formula  symmetry  theory  volume [Å³ per atom]  experiment
orthorhombic nickel monophosphide  Pbca, No. 61  PBE  12.8  volume = 12.72 Å³/atom (diffraction)